Simulation summary

ZrZn in Pm-3m, (100) surface; LDA; surface formation energy: 2.14 J m-2
Magnéli phase V7O13; r2SCAN+U; K0: 208 GPa
WSeS (tungsten sulfoselenide) in P-3m1, trigonal, start: r²SCAN; GW (G0W0@r2SCAN); calculated energy gap: 1.38 eV [experiment: WSeS (P3m1): optical gap = 1.84 eV (film, 1 layer, photoluminescence band centre)]
BaCu2SnS4 in I222; r2SCAN; net spin moment: 0.00 Bohr magnetons per atom